First-principles data

Within rVV10, HfSTe5TiZr (space group #1) is found to have a density of states within about 0.4 eV of the Fermi energy of 0.456 states/eV per atom, a maximum phonon frequency at Γ (simulation cell) of 272.7 1/cm and an enthalpy of mixing ΔH_mix from the P312 end members HfZrTiS6 and HfZrTiTe6 of 10.35 meV atom⁻¹.
MgY2Ag (space group P4/mmm) was studied in r2SCAN, where its lattice parameter a equals 3.710 Å, its lattice parameter c equals 7.455 Å, its ρ equals 5.016 g cm⁻³ and its average distance from each atom to its closest neighbor equals 3.187 Å.
Within DD-PBE0, GeO6Sc2Zn (space group #146) is found to have a theoretical E_gap of 5.85 eV.
Within HSEsol, As2Cr3O2Sr2 (space group #119) (-1% biaxial strain in the (001) plane) is found to have a net spin moment of 0.35 μ_B/atom.
NbNiAl (space group F-43m) was studied in MACE-MPA-0 (machine-learned potential), where its atomic volume equals 16.1 Å3/atom.
Ba4MgSe5 (space group #166) was studied in HSE06, where its theoretical Eg^dir equals 2.974 eV.
Cu2HgPbTe4 (space group #121) was studied in r2SCAN, where its lattice parameter a equals 6.295 Å, its lattice parameter c equals 12.58 Å, its ρ equals 6.964 g cm⁻³, its average distance from each atom to its closest neighbor equals 2.658 Å and its average nearest-neighbor distance around Cu (CN = 4) equals 2.582 Å.
Within AM05, ZrMgSi (space group P-6m2) (on the lattice of ZrZnSi) is found to have a density of states within about 0.2 eV of the Fermi energy of 0.181 states/eV per atom and a ⟨vF⟩ of 4.602 10⁵ m/s.
Within PBEsol, Sr3TaVO8 (space group R3m) is found to have a softest optical mode frequency at q = 0 (negative if unstable) of -135.5 1/cm, an ε∞ (isotropic average) of 3.759, a direction-averaged n(0) of 1.939 and a Δn (ne − no) of 0.029.
BPt2 (space group #58) was studied in r2SCAN, where its formation enthalpy equals -0.29 eV atom⁻¹.
Sr2RuGa (space group R3m) was studied in r2SCAN, where its c-axis resistivity–mean free path product equals 19.72 10⁻¹⁶ Ω m².
Within r2SCAN, FrBe2BO3F2 (space group R32) is found to have a conduction-band effective mass of 0.45 m0.
Within r2SCAN, B19 PtV (+0.8% uniaxial strain along [010]) is found to have a maximum first-shell Pt–neighbour separation r_max of 2.785 Å and a mean lateral strain ε_lat of -0.168 %.
AuCs2NaO (space group #123) was studied in SevenNet-l3i5+D3(BJ) (machine-learned potential), where its softest optical mode frequency at q = 0 (negative if unstable) equals 25.16 1/cm.
PbPd5 (space group #12) was studied in PET-MAD-S 1.6 (machine-learned potential) (remark: without LO-TO splitting), where its highest optical phonon frequency at Γ equals 189 1/cm.
Au2Ti (space group #139) (-2.4% biaxial strain in the (100) plane) was studied in HSE06, where its density of states within about 0.2 eV of the Fermi energy equals 0.321 states/eV per atom, its spin polarization P close to the Fermi level equals 31.91 %, its highest spin moment of any atom equals 0.666 Bohr magnetons, its elastic strain energy equals 3.325 meV atom⁻¹ and its mean biaxial stress (tension positive) equals -1.210 GPa.
BaMg2P2 (space group #70) was studied in PBEsol, where its B0 equals 53 GPa.
BaLa3Pd (space group Pm-3m) was studied in PET-OMat-S (machine-learned potential) (remark: without LO-TO splitting), where its highest optical phonon frequency at Γ equals 130 1/cm.
Within HSE06, manganese selenogallate (MnGa2Se4) (space group #82) (-3.6% biaxial strain in the (001) plane) is found to have a lattice parameter a of 5.541 Å, a lattice parameter c of 11.25 Å, a ρ of 4.905 g cm⁻³, an average distance from each atom to its closest neighbor of 2.434 Å, a shortest Se–X distance (X in the first shell) of 2.415 Å and a maximum first-shell Se–neighbour separation r_max of 2.540 Å. In the lab, unstrained MnGa2Se4 (defect chalcopyrite, I-4) shows a = 5.677, c = 10.761 Å.
Within PBEsol, HfAu2Cu (space group P4/mmm) (on the lattice of TaAu2Cu) is found to have a softest optical mode frequency at q = 0 (negative if unstable) of 87.91 1/cm.
Within PET-MAD-S 1.6 (machine-learned potential), Li2RaSe4Si (space group #121) (remark: without LO-TO splitting) is found to have a highest optical phonon frequency at Γ of 408 1/cm.
GaScIn2N4 (space group C2/m) was studied in r2SCAN, where its softest optical mode frequency at q = 0 (negative if unstable) equals 90.18 1/cm.
Ca2Y4SO7 (space group R3m) was studied in r2SCAN (remark: doubtful), where its harmonic average of the effective mass of holes over crystal directions equals 1.575 m0.
Within r2SCAN, LaScIn4 (space group P6/mmm) is found to have a theoretical E_gap of 0.00 eV.
Within r2SCAN, Hg3MgS2Te2 (space group #160) (+1% biaxial strain in the (0001) plane) (remark: without LO-TO splitting) is found to have a highest optical phonon frequency at Γ of 272 1/cm.
BaGa4Pt3 (space group #123) was studied in PBEsol, where its formation enthalpy equals -0.69 eV atom⁻¹.
Rb2Li2ThO4 (space group C2/m) (+2.25% biaxial strain in the (010) plane) was studied in MACE-MPA-0 (machine-learned potential), where its atomic volume equals 17.4 Å3/atom.
Within HSE06, MnHfF6 (space group P-1) (remark: doubtful) is found to have a conduction-band effective mass of 0.61 m0.
Within PET-OMAD-S (machine-learned potential), HgSe3TeZn3 (space group #160) is found to have an atomic volume of 25.3 Å3/atom.
Within r2SCAN+SOC, CuHgLiS4Sn (space group #82) is found to have a harmonic average of the effective mass of holes over crystal directions of 0.488 m0.
HfP3Y2 (space group #164) was studied in PET-OMAD-S (machine-learned potential), where its softest optical mode frequency at q = 0 (negative if unstable) equals 104.1 1/cm.
Within PBEsol, Ga2In2P3Sb (space group #38) is found to have a B0 of 65 GPa.